## Ge₅Si₉ (#160), (101̄0) in-plane biaxial strain of +1%
DFT (PBEsol) results
volume: 21 Å³ per atom

## BiCl₄Cu (#12)
SevenNet-l3i5+D3(BJ) (machine-learned potential) results
formation energy per atom: -0.8 eV atom⁻¹

## Cd₃MgO₈Zn₄ (#6), +1.5% uniaxial deformation along [001]
B3LYP results
theoretical electronic band gap: 2.2 eV

## GeSi7 (Pmm2), at 1 GPa
DFT (PBEsol) results
volume: 20 Å³ per atom

## MnO₄W (#13), treated as non-magnetic
DFT-LDA results
remark: doubtful: it includes the strain energy of another functional's geometry
E − E_FM (FM-initialized reference): 357.9 meV per Mn atom

## ordered In₀.₂₅Ga₀.₇₅Se (#156), in the InGa₃S₄ lattice
PBE+D3(BJ) results
remark: doubtful
conduction-band effective mass: 0.43 m_e

## SbSn (#53), (001) in-plane biaxial strain of -2%
DFT (PBEsol) results
remark: doubtful
energy relative to the unstrained structure: 5.074 meV atom⁻¹

## AlIn₂N₂Sb (#6)
PET-OMat-S (machine-learned potential) results
volume: 20 Å³ per atom

## ordered Hf₀.₅Zr₀.₅O₂ (#88), (001) in-plane biaxial strain of +1%
PET-OMat-S (machine-learned potential) results
energy relative to the unstrained structure: 3.865 meV atom⁻¹
⟨σ_∥⟩ (tension positive): 5.348 GPa

## VSi (Cmmm)
rSCAN results
density of states within about 0.2 eV of the Fermi energy: 0.645 states/eV per atom
average Fermi velocity: 4.895 10⁵ m/s

## ReSSe (#156)
vdW-DF-C09 results
density of states within about 0.4 eV of the Fermi energy: 0.711 states/eV per atom

## NbS₂, isolated sheet
PET-MAD-S 1.6 (machine-learned potential) results
remark: without LO-TO splitting
ω_max(Γ): 361 1/cm

## ordered Sc₀.₅In₀.₅N (#123)
SevenNet-l3i5+D3(BJ) (machine-learned potential) results
G_VRH: 102.8 GPa
VRH Young's modulus: 261.1 GPa
elastic stiffness constant C11: 341.7 GPa
elastic stiffness constant C12: 123.0 GPa
elastic stiffness constant C13: 116.1 GPa
elastic stiffness constant C33: 308.1 GPa

## ordered Si₀.₅Ge₀.₅ (#156)
Tersoff (force field) results
remark: without LO-TO splitting
ω_max(Γ): 504 1/cm
experiment: Si0.5Ge0.5 (diamond-type random alloy, Fd-3m): highest zone-centre phonon = 490 cm⁻¹ (film, 300 K, Raman scattering)

## Ba₂FeO₆Ta (#123), -4.5% uniaxial deformation along [110]
CHGNet 0.3.0 (machine-learned potential) results
remark: not the ground state
energy relative to the unstrained structure: 16.78 meV atom⁻¹
uniaxial tensile stress (negative in compression): -8.614 GPa

## Cd₃Mg₃S₅Se (#156), +4.5% [11̄00]/[112̄0] shear strain
HSE06@PBE results
theoretical electronic band gap: 2.4 eV